At the vdW-DF3-opt1 level, trigonal CdN2Zr (space group P3m1) shows a volume per atom of 13.8 Å3/atom. According to r2SCAN meta-GGA, orthorhombic Hg2MgTe4Zn (space group Pmm2) (remark: doubtful: two programs disagree under PBEsol) has a volume per atom of 33.2 Å3/atom. At the rev-vdW-DF2 level, orthorhombic Cl2O2Se (space group Fdd2) shows a volume per atom of 22.7 Å3/atom. At the MACE-MPA-0 (machine-learned potential) level, orthorhombic AgCu2 (space group Cmcm) shows a volume per atom of 14.1 Å3/atom. As measured, C4H6Cl10Si4 (P-1) has a volume of 18.94 Å³/atom (293 K, diffraction). At the DFT-LDA level, C4H6Cl10Si4 (space group P-1) shows a volume per atom of 16.1 Å3/atom. In the lab, unstrained C14H14N4O6 (P-1) shows a volume of 9.12 Å³/atom (100 K, diffraction). At the r2SCAN+D3(BJ) level, triclinic C14H14N4O6 (space group P-1) (uniaxially strained by -1.2% along [010]) shows a volume per atom of 8.7 Å3/atom. At the r2SCAN meta-GGA level, trigonal Au4In3Sb3 (space group P3m1) ((0001) in-plane biaxial strain of +1%) shows a volume per atom of 24.4 Å3/atom. At the SevenNet-l3i5 (machine-learned potential) level, tetragonal Hg4SSeTe2 (space group I-4) shows a volume per atom of 32.7 Å3/atom. At the r2SCAN meta-GGA level, CsTlRuH6 (space group F-43m) shows a volume per atom of 14.1 Å3/atom. According to SevenNet-0 (machine-learned potential), tetragonal Gd2Pt5Si2 (space group P4/mmm) has a volume per atom of 17.6 Å3/atom. Experimentally, unstrained SiC (P3m1) has a volume of 10.34 Å³/atom (diffraction). At the PET-OMAD-S (machine-learned potential) level, 15R-silicon carbide (space group R3m) (uniaxially strained by +0.8% along [1-100]) shows a volume per atom of 10.4 Å3/atom. According to DFT (PBEsol), tetragonal CuPt5Zn4 (space group P4/mmm) has a volume per atom of 13.8 Å3/atom. According to DFT (PBEsol), orthorhombic ordered Ir2Si0.5Ge0.5 (space group Pmn21) has a volume per atom of 13.7 Å3/atom. At the r2SCAN meta-GGA level, orthorhombic Ag4Al2GaInS8 (space group Amm2) shows a volume per atom of 21.9 Å3/atom. At the PET-MAD-S 1.6 (machine-learned potential) level, trigonal Cd3MgSSe3 (space group P3m1) shows a volume per atom of 27.2 Å3/atom. According to DFT (PBEsol), trigonal Al2BN2P (space group P3m1) has a volume per atom of 11.2 Å3/atom. According to HISS, tetragonal CdMgRh8Si2Zn4 (space group I4/mmm) has a volume per atom of 13.4 Å3/atom. According to r2SCAN meta-GGA, Cs3OsO4 (space group I4/mmm) has a volume per atom of 23.2 Å3/atom. Experimentally, Pt (Fm-3m) has a volume of 15.08 Å³/atom (diffraction). At the SevenNet-l3i5 (machine-learned potential) level, bcc platinum shows a volume per atom of 15.9 Å3/atom. According to r2SCAN meta-GGA, Ca4PbBi2O2 (space group Pmm2) has a volume per atom of 25.1 Å3/atom. At the HISS level, orthorhombic PSiZr3 (space group Cmcm) shows a volume per atom of 19.5 Å3/atom. In experiments on TiO2 (P42/mnm), the volume is 10.39 Å³/atom (diffraction). According to MACE-MPA-0+D3(BJ) (machine-learned potential), hexagonal titania (space group P63/mmc) has a volume per atom of 24.7 Å3/atom. At the r2SCAN meta-GGA level, rhombohedral BGa2InSb4 (space group R3m) (at a pressure of 1 GPa) shows a volume per atom of 27.2 Å3/atom. At the r2SCAN meta-GGA level, trigonal ordered W0.5Mo0.5O3 (space group P3m1) (P3m1 ordered phase, 33% dissimilar pairs) shows a volume per atom of 14.1 Å3/atom. At the DFT (PBEsol) level, Sc2FeAl4Si2 (space group I4/mmm) shows a volume per atom of 16.3 Å3/atom. At the DFT (PBEsol) level, TaFeCo4 (space group F-43m) shows a volume per atom of 11.6 Å3/atom. At the HSE06 hybrid DFT level, trigonal Al2AsBN2 (space group P3m1) shows a volume per atom of 11.6 Å3/atom. According to r2SCAN meta-GGA, orthorhombic AgCo4Nb2W (space group Pmmm) has a volume per atom of 13.4 Å3/atom. According to HSE06 hybrid DFT, orthorhombic Be2Hg3S4Se (space group Imm2) has a volume per atom of 21.3 Å3/atom. According to DFT (PBEsol), tetragonal C2GeMn6Si (space group I-42m) ((001) in-plane biaxial strain of +2%) (remark: doubtful) has a volume per atom of 10.7 Å3/atom. According to PET-OMAD-S (machine-learned potential), Ta2Nb2VN5 (space group P-6m2) (+3% biaxial strain in the (0001) plane) has a volume per atom of 10.7 Å3/atom. Experimentally, FeNi3 (Pm-3m) has a volume of 11.14 Å³/atom (diffraction). According to SevenNet-l3i5 (machine-learned potential), tetragonal FeNi3 (space group I4/mmm) has a volume per atom of 11.0 Å3/atom.